Simulation summary

Compound	Symmetry	System	Method	Remark	Magnetization M [μB per atom]	experiment
NaCl-type ErS	-	[001] axis strained uniaxially by +1.2%	GGA-PBE	not the ground state	1.11	-
Mn2AuZn	P4/mmm	+1.12% shear deformation between [001] and [110]	GGA-PBEsol	-	0.00	-
HfZrTi2S8	Pmm2	-	GGA-PBEsol	-	0.02	-
MnSe2	Pa-3	-	DFT-LDA	not the ground state	0.35	MnSe2 (P-3m1): saturation moment per atom = 1.3 μB (monolayer, film, approximate, MBE-grown on GaSe-seeded GaAs)
FePt3	P4/mmm	[001] axis strained uniaxially by -0.8%	GGA-PBEsol	-	0.00	unstrained FePt3 (disordered fcc, Fm-3m): saturation moment per atom = 1 μB (disordered by cold working, low temperature)
Mn2AlSb	P21	[001] axis strained uniaxially by +2%	GGA-PBE	-	1.06	-
MnPSe3	C2/m	-	HSE06 hybrid DFT	-	0.00	-
TiTaO4	P-4m2	-	optB86b-vdW+U	-	0.17	-
PVO4	Cmmm	at the lattice parameters of PNbO4	GGA-PBEsol	-	0.22	-
Co4InBi	P-6m2	-	vdW-DF-cx	-	0.56	-
HfCrN2	P-3m1	-	GGA-PBE	-	0.60	-
olivine-type LiMnAsO4	-	[001] axis strained uniaxially by -0.5%	GGA-PBE	not the ground state	0.71	-
GdRh3B	Pm-3m	-	revPBE	-	1.36	saturation moment per atom = 1.384 μB (cubic perovskite, powder, in a saturating field, SQUID magnetometry)
Hf2TiVO8	Cm	+1% equibiaxial strain in (100)	GGA-PBEsol	-	0.08	-
ordered Ba0.5Ca0.5FeO3	P4/mmm	↑↓↑↓ spin stacking of (001) planes	RPBE	-	0.00	-
BiCrO3	P4mm	-	GGA-PBE	not the ground state	0.60	BiCrO3 (C2/c): saturation moment per atom = 0.01 μB (in a saturating field, approximate weak net moment of antiferromagnet, below 120 K)